DFT results

We ran PBE+D3(BJ) on half-Heusler MgAuSn (space group F-43m) (pressure: 6 GPa) and found that its calculated band gap is 0.00 eV.
We ran GGA-PBE on the copper manganese oxide CuMnO2 (space group P-1) (pressure: 4.5 GPa) and found that its average volume per atom is 11.3 Å^3/atom. As measured, CuMnO2 (C2/m) at ambient pressure has a volume of 11.38 Å³/atom (diffraction).